compound  space group  lab value  method  remark  volume per atom [Å3/atom]
AlIn3Sb3N  R3m  -  PBEsol  -  27.5
Ge4ZrNbTi2O16  I222  -  MACE-MPA-0 (machine-learned potential)  -  12.2
Y2Ga2AlN5  No. 8  -  PBEsol  -  11.9
LaMnFeIr2As12  P-1  -  PBEsol  -  17.8
Nb  No. 229  volume 18.07 Å³/atom (diffraction)  PBE  -  18.1
TiVSi4  No. 22  -  PBEsol  -  13.2
Mo3FeAl2  No. 99  -  PBEsol  -  14.2
CuSiO3  Cm  CuSiO3 (R-3): volume 15.50 Å³/atom (diffraction)  PBEsol  -  9.7
ZrTaWMoAl12  No. 25  -  PBEsol  -  15.6
lonsdaleite-type Sn  -  Sn (I41/amd): volume 27.06 Å³/atom (298 K, diffraction)  PBEsol  -  34.7
NiTi2  No. 225  NiTi2 (Fd-3m): volume 15.11 Å³/atom (diffraction)  MEAM (force field)  -  16.2
TiCoNiAl  No. 99  -  PET-OMat-S (machine-learned potential)  -  12.7
W4Ag  I4/mmm  -  EAM (force field)  -  16.4
InAlN2  Pna21  -  PET-MAD-S 1.6 (machine-learned potential)  -  12.7
Sn3Si  No. 1  -  PBEsol  -  27.2
Ta3Co8Al  No. 12  -  MACE-MPA-0 (machine-learned potential)  -  12.4
Ag  Cmcm  Ag (Fm-3m): volume 17.05 Å³/atom (293 K, diffraction)  PET-MAD-S 1.6 (machine-learned potential)  -  17.5
YSc2AlN4  Pmm2  -  r²SCAN+rVV10  -  11.6
ScAl4InN6  No. 12  -  PBEsol  -  9.6
ilmenite-type NaNbO3  No. 148  volume 12.83 Å³/atom (diffraction)  MACE-MPA-0 (machine-learned potential)  -  13.5
CoWP  No. 62  -  vdW-DF  -  12.8
zinc blende CdS  No. 216  volume 24.81 Å³/atom (diffraction)  MACE-MPA-0 (machine-learned potential)  -  26.3
Zr2NbWC4  P-1  -  PBEsol  -  11.5
Ti2ZnSi  Pmmm  -  PBE  -  14.9
zinc blende SiGe  -  -  r²SCAN  -  21.5
MgZn3O4  No. 8  -  rigid-ion Morse (force field)  -  11.7
B2NAs  No. 12  -  PET-MAD-S 1.6 (machine-learned potential)  doubtful: it relaxed to a cell whose proportions differ from the given one's by over 8%  10.7
Fe7Co  Im-3m  -  PET-OMat-S (machine-learned potential)  -  11.5
MgCdO2  Pm  -  MACE-MPA-0 (machine-learned potential)  -  14.5
Fe2Ni  No. 139  -  PET-OMat-S (machine-learned potential)  -  11.4
Ti2CrN3  No. 12  -  PET-OMat-S (machine-learned potential)  -  9.3
Ga2SeS  R3m  -  MACE-MPA-0+D3(BJ) (machine-learned potential)  -  23.5